Calculated properties

Q: What does r2SCAN give for Y3Pt5Se [Pmmn]?
A: The E_form is -1.2 eV per atom.

Task: estimate the r²SCAN+rVV10 result for NbAlCl8 [Cmcm, no. 63].
Answer: E_form -1.7 eV per atom

Task: estimate the r2SCAN result for Hf9Cs2N12 [C2/m, no. 12].
Answer: modulus of rigidity 64 GPa and elastic modulus 166 GPa

Q: What does r²SCAN+rVV10 give for Ga2InZnAs3Te [Cmc21, no. 36]?
A: The V/N is 25 Å³ per atom.

Q: What does r²SCAN, harmonic give for Hf2CrN4 [P63/mmc, no. 194]?
A: The lowest optical phonon frequency ω_opt(Γ) in r2SCAN (< 0 if imaginary) is 49 cm-1, the r2SCAN frequency of the highest-lying Γ phonon before the LO-TO correction is 697 cm-1, the min. cell-doubling phonon freq. (r2SCAN, imaginary as negative) is 30 cm-1, the r2SCAN most negative phonon frequency (0 if no imaginary modes) is 0 cm-1, the max. phonon freq. (r2SCAN) is 706 cm-1 and the ⟨ω_ph⟩ (r2SCAN) is 358 cm-1.

Task: estimate the r2SCAN result for Cr7Gd8O24 [P-1, no. 2].
Answer: V/N 11 Å³ per atom

Q: What does r2SCAN give for Mg3Cr2O9 [P21/m]?
A: The computed minimum vertical gap between the valence and conduction bands is 2.87 eV.

Task: estimate the r²SCAN+rVV10 result for MoBi15As8S12 [P3m1, no. 156] (remark: the magnetic order is undecided).
Answer: magnetization M 0.1 μB per atom

Task: estimate the PBEsol result for Al2Cu2MgCa [Cmmm, no. 65].
Answer: D_calc 3.80 g/cm3, energy above the convex hull of competing phases 53 meV atom⁻¹ and density of states at the Fermi energy 0.46 per eV per atom

Task: estimate the r²SCAN+U result for VWO5 [P-1] (remark: the magnetic order is undecided).
Answer: ferromagnetic stabilization energy relative to the lowest competing magnetic order 0.0 meV per magnetic atom

Q: What does r²SCAN+U give for V3K2O8 [P4bm, no. 100] (remark: the magnetic order is undecided)?
A: The maximum magnetic moment on an individual atom is 0.63 μ_B, the net magnetization is 0.06 T and the ferromagnetic stabilization energy relative to the lowest competing magnetic order is 0.0 meV per magnetic atom.
In experiments on it, the ordered moment is 0.72 μB (single crystal, for V, 1.6 K, single-crystal neutron diffraction).

Task: estimate the r2SCAN result for Al4Ga3Sb7 [Imm2, no. 44].
Answer: magnetization M 0.0 μB per atom

Q: What does r2SCAN give for SrO [P63/mmc, no. 194]?
A: The V/N is 17 Å³ per atom.
As measured, SrO (Fm-3m) has a volume of 17.01 Å³/atom (diffraction).

Task: estimate the r2SCAN result for Mg9W12(OH)2S24IBr9Cl6 [P3].
Answer: V/N 22 Å³ per atom

Q: What does r²SCAN+rVV10 give for PdNiF8 [C2, no. 5]?
A: The D_calc is 4.69 g/cm3, the energy above the convex hull of competing phases is -7 meV atom⁻¹ and the cohesive energy E_c is 3.15 eV per atom.

Q: What does r2SCAN give for Pt4Ru [P4/nmm, no. 129]?
A: The bulk modulus is 284 GPa.

Q: What does r2SCAN give for CuNiY6Ge4 [P2/c, no. 13]?
A: The modulus of rigidity is 45 GPa and the elastic modulus is 114 GPa.

Q: What does r2SCAN give for the (100) surface of MgZn2Be3S6 [Pna21]?
A: The surface energy σ is 0.5 J/m².

Q: What does HSE06 give for Rb3LiSi4 [P213]?
A: The computed band gap E_g is 2.1 eV.

Q: What does HSE06 give for rhombohedral NbNaO3 [R3c, no. 161]?
A: The computed band gap E_g is 4.3 eV.
As measured, NbNaO3 (Pbcm) has a band gap of 3.4 eV (photoconductivity).

Q: What does r2SCAN give for Bi2Ge2O7 [I-42d, no. 122]?
A: The computed minimum vertical gap between the valence and conduction bands is 3.03 eV.

Task: estimate the r²SCAN+rVV10 result for WNbCsN4 [R-3m, no. 166].
Answer: E_form -0.8 eV per atom

Task: estimate the r²SCAN, against HSE06's band edges result for the point defect P_S in AlGaMgAgLiS5 [P21, no. 4].
Answer: defect acceptor level above the valence band edge 1.58 eV, deepest defect level measured from the nearest band edge 1.58 eV, acceptor-related photoluminescence band maximum ħω_max 1.67 eV and classical carrier capture barrier ΔE_b 1.82 eV

Task: estimate the r2SCAN result for the (0 0 1) facet of IrRuFeGe [P4/nmm, no. 129].
Answer: F adsorption energy (r2SCAN) -0.27 eV